GeSi3O8 in Cmmm, +2.4% biaxial strain in the (001) plane, other dimensions held by rigid-ion Morse (force field) -> strain energy 16.56 meV/atom, mean in-plane stress σ∥ (positive = tensile) 11.74 GPa
Fe2CoPt in Amm2, +3% uniaxial strain along [001] by EAM (force field) -> average volume per atom 11.8 A^3/atom
ordered Ti0.5Zr0.5O2 in Cmmm by DFT-PBEsol (remark: without LO-TO splitting) -> highest Γ-point phonon frequency 784 cm-1 [observed: Ti0.5Zr0.5O2 (alloy, Pbcn): highest zone-centre phonon 799 cm⁻¹ (Raman spectroscopy)]
Sn4SiGe3 in P3m1, +3% biaxial strain in the (0001) plane by DFT-PBEsol -> unit-cell edge length a 4.424 Å, length of lattice vector c 13.85 Å, crystal density 5.097 g/cc, average distance from each atom to its closest neighbor 2.647 Å, shortest Sn–X distance (X in the first shell) 2.600 Å, longest Sn–neighbour distance in the first coordination sphere 2.686 Å
AgCo2Sn in F-43m by DFT-PBE -> crystal density 9.381 g/cc, average distance from each atom to its closest neighbor 2.705 Å, unit-cell edge length a 6.248 Å, mean distance between the cobalt site and the 8 closest atoms 2.705 Å
Fe2Co3Ni3 in P-4m2, +2.25% biaxial strain in the (001) plane by MEAM (force field) -> strain energy 8.469 meV/atom, mean in-plane stress σ∥ (positive = tensile) 5.069 GPa
B2 NiGa in Pm-3m by DFT-PBE -> formation energy per atom -0.36 eV atom⁻¹ [observed: formation enthalpy -91 kJ/mol (B2)]
GaB5N3P3 in Amm2 by r²SCAN+D3(BJ) -> average volume per atom 13.2 A^3/atom
Zr2As3PS12 in Pm by DFT-PBE -> harmonic average of the effective mass of holes over crystal directions 0.900 m₀
ordered KCl0.5Br0.5 in R-3m by DFT-PBEsol -> crystal density 2.452 g/cc, average distance from each atom to its closest neighbor 3.175 Å, unit-cell edge length a 4.521 Å, length of lattice vector c 22.21 Å, mean distance between the potassium site and the 6 closest atoms 3.201 Å
Ba2LaFe3O9 in P-3m1, at 10 GPa by PET-OMat-S (machine-learned potential) -> average volume per atom 11.9 A^3/atom
ordered GeS0.25Se0.5Te0.25 in Pm by rev-vdW-DF2 -> formation energy per atom -0.22 eV atom⁻¹